Calculations on BaRu$_3$O$_{12}$ in R3c with r2SCAN yield a ΔE$_f$ of -1.05 eV atom⁻¹.

Calculations on ScHCl$_2$ in P6$_3$/mmc with rev-vdW-DF2 yield a ρ of 2.90 g/cm³ and a signed distance to the hull of all other phases (positive above) of -11 meV per atom.

With r2SCAN, we obtain for CdHf2N3 in Pnma a bulk modulus of 222 GPa.

With r2SCAN+rVV10, we obtain for CaNi$_2$As$_2$ in I4/mmm a calculated energy band gap of 0.00 eV. Experimentally, it has a band gap of 0 eV (a metal, no gap).

With r2SCAN, we obtain for the (20-1) surface of Fe$_5$Sn in C2/m an E$_{surf}$ of 1.89 J/m².

With r2SCAN, we obtain for La$_2$CuSi$_3$ in Fmmm a mean atomic volume of 21.4 Å³ per atom.

Calculations on Na$_3$GeTe$_3$ in C2/c with r2SCAN+rVV10 yield a magnetic moment per atom of 0.00 μB per atom.

Calculations on Gd$_2$AlGe$_6$ in C2/m with r2SCAN yield a magnetic moment per atom of 0.00 μB per atom.

Calculations on Cu$_8$Sn$_3$AsS$_{12}$ in P1 with B3LYP yield a mean atomic volume of 21.3 Å³ per atom.

Calculations on WCoB in Pnma with r2SCAN yield a bulk modulus of 357 GPa.

With r2SCAN, we obtain for Ca$_5$TeS$_4$ in I4/mmm a magnetic moment per atom of 0.00 μB per atom.

With r2SCAN, we obtain for TiNi$_3$Al$_2$ in P-3m1 a mean atomic volume of 12.3 Å³ per atom.

Calculations on a neutral missing Se atom in Sn$_3$SbSe$_6$ in P2$_1$/m with r2SCAN+rVV10 yield a change in net magnetic moment per vacancy of 0.00 μ_B.

With the study of adsorption in HSE06+D4 (starting from r2SCAN's structures), we obtain for the (110) surface of thortveitite-type In$_2$Ge$_2$O$_7$ an OH adsorption energy (HSE06+D4) of 1.95 eV.

With r2SCAN+rVV10, we obtain for Hf$_3$Te in P4/nmm a mean atomic volume of 23.8 Å³ per atom.

Calculations on wurtzite-stannite Cu$_2$HgGeS$_4$ in Pmn2$_1$ with r2SCAN+rVV10 yield a G-modulus of 29 GPa and an E-modulus of 77 GPa.